CuCaNa2F6 (space group P21/c) | r2SCAN+U | mean atomic volume 12.9 Å^3/atom
Nb2ZrSi2 (space group P4/mbm) | r2SCAN | mean atomic volume 16.7 Å^3/atom
BiSnY4Se2 (space group P2/m) | r2SCAN+rVV10 | mean atomic volume 27.2 Å^3/atom
Sr5VN5 (space group Pbcm) | r2SCAN | mean atomic volume 18.1 Å^3/atom
AuRh5Mg6 (space group Cmmm) | r2SCAN | mean atomic volume 15.1 Å^3/atom
In4Pt2Sr (space group Pnma) | r2SCAN | mean atomic volume 22.3 Å^3/atom
Cu3Sc2Si (space group P63/mmc) | r2SCAN | mean atomic volume 14.7 Å^3/atom
borcarite Ca4Mg[B4O6(OH)6](CO3)2 | r2SCAN+rVV10 | mean atomic volume 9.2 Å^3/atom [experiment: volume 9.28 Å³/atom (diffraction)]
Tl2Li2Se3S (space group C2) | r2SCAN+rVV10 | mean atomic volume 25.9 Å^3/atom
NpMnSrO5 (space group P-1) | r2SCAN+U | mean atomic volume 15.2 Å^3/atom
AuRhFe2 (space group I4/mmm) | r2SCAN | mean atomic volume 14.0 Å^3/atom
Ga2ZnTa (space group P4/mmm) | r2SCAN | mean atomic volume 15.3 Å^3/atom
RuTa2Sc (space group Immm) | r2SCAN | mean atomic volume 17.4 Å^3/atom
V2WCr (space group P4/mmm) | r2SCAN | mean atomic volume 13.6 Å^3/atom
InFeO (space group P4/mmm) | r2SCAN+rVV10 | mean atomic volume 16.7 Å^3/atom
MgCrF5 (space group P21/c) | r2SCAN+U | mean atomic volume 11.8 Å^3/atom